Calculated properties

Compound & Space group & System & Method & Remark & Result & measured \\
\hline
orthorhombic TiSiGe & Fdd2, no. 43 & uniaxial [100] strain of +2% & MACE-MPA-0 (machine-learned potential) & - & cell volume per atom 15.2 A^3/atom & - \\
tetragonal MgBeZn2O4 & I-42m, no. 121 & - & DFT (PBEsol) & - & static dielectric constant 8.1 & - \\
CuIrBr6 & C2/m & - & rev-vdW-DF2 & - & formation enthalpy -0.47 eV/atom & - \\
BaHgZn2 & R3m & - & HISS & - & theoretical VBM–CBM gap 0.00 eV & - \\
rhombohedral Ba2BiBr & R-3m, no. 166 & - & DFT (PBEsol) & - & elastic tensor component C33 22.59 GPa; elastic tensor component C44 16.77 GPa; Poisson's ratio (Voigt–Reuss–Hill average) 0.262; longitudinal wave velocity of the polycrystalline aggregate 2.600 km/s; isotropic aggregate VS 1.477 km/s; Debye temperature from elastic constants 141.6 K & - \\
tetragonal UWN4 & P4/mmm, no. 123 & (001) biaxial strain, ε = +0.5% & LDA+SOC & - & theoretical VBM–CBM gap 0.00 eV & - \\
rhombohedral MgSnCl6 & R-3, no. 148 & - & SevenNet-0 (machine-learned potential) & - & elastic tensor component C44 20.34 GPa; Poisson's ratio (Voigt–Reuss–Hill average) 0.180; longitudinal wave velocity of the polycrystalline aggregate 3.776 km/s; isotropic aggregate VS 2.358 km/s; Debye temperature from elastic constants 263.5 K & - \\
cubic Sc4NiPt3Cu4Sn4 & P-43m, no. 215 & +3% (001) biaxial strain, out-of-plane dimension fixed & DFT (PBEsol) & doubtful & strain energy per atom 22.35 meV atom⁻¹ & - \\
trigonal Ge2Al2S5 & P-3m1, no. 164 & - & rev-vdW-DF2 & - & formation enthalpy -0.78 eV/atom & - \\
α-BaCu2Se2 & - & - & M06-HF & - & theoretical min. direct gap 6.973 eV; median ħω of optical transitions 11.43 eV & optical gap 1.8 eV (roughly, at room temperature, by optical transmission and diffuse reflectance, on a polycrystal) \\
rutile MgF2 & P42/mnm & +2% biaxial strain in the (110) plane & DFT (PBEsol) & without LO-TO splitting & highest Γ-point phonon frequency 485 1/cm & unstrained MgF2 (rutile, P42/mnm): highest zone-centre phonon 511.2 cm⁻¹ (single crystal, 300 K, Raman spectroscopy) \\
hexagonal Hf2RuAl3 & P63/mmc, no. 194 & - & WC & - & density of electronic states g(E) within roughly 0.4 eV on either side of the Fermi level 0.752 states/eV per atom & - \\
monoclinic Cr2TaZrC4 & P2/m, no. 10 & in the Cr2TaNbC4 lattice & r2SCAN meta-GGA & - & mean nearest-neighbor separation 2.130 Å; average distance from the Zr site to its 6 nearest neighbors 2.248 Å & - \\
rhombohedral AgZn5Ga4 & R-3m, no. 166 & - & SOGGA & - & density of electronic states g(E) within roughly 0.2 eV on either side of the Fermi level 0.284 states/eV per atom & - \\
Sn4HfZr3S12 & Pm & - & HSE06 hybrid DFT & - & formation enthalpy -1.23 eV/atom & - \\
orthorhombic Mg2FeO4 & Cmmm, no. 65 & spiral magnetic structure, 120° turn angle & DFT-LDA & doubtful: the smearing may have much effect on the result & energy difference E − E(ferromagnetic start) 4.162 meV per Fe atom & - \\
orthorhombic CeGa & Cmcm, no. 63 & - & DFT-LDA & - & magnetic moment 0.32 μB per atom & - \\
rhombohedral SbGaF6 & R-3, no. 148 & - & DFT-LDA & - & theoretical min. direct gap 3.988 eV & - \\
LaYAl2O6 & Imm2 & at 12 GPa & LAK & doubtful & reciprocal of the direction-averaged inverse hole effective mass 1.648 m₀ & - \\
TiTaMoCo & Imm2 & - & r2SCAN meta-GGA & - & Poisson's ratio (Voigt–Reuss–Hill average) 0.344; longitudinal wave velocity of the polycrystalline aggregate 5.106 km/s; isotropic aggregate VS 2.491 km/s; Debye temperature from elastic constants 335.5 K & - \\
HfTiPtS6 & Cm & - & HSE06 hybrid DFT & doubtful: it includes the strain energy of another functional's geometry & formation enthalpy -1.16 eV/atom & - \\
triclinic ZnTl3AsSe4 & P1, no. 1 & - & HSE06 hybrid DFT & - & maximum distance from Tl to its first-shell neighbors 2.719 Å & - \\
tetragonal CdZrN2 & I41/amd, no. 141 & - & r2SCAN+rVV10 & - & theoretical VBM–CBM gap 0.91 eV & - \\
cubic Cs2KMoF6 & Fm-3m, no. 225 & - & PBEsol+SOC & - & magnetic moment 0.30 μB per atom & - \\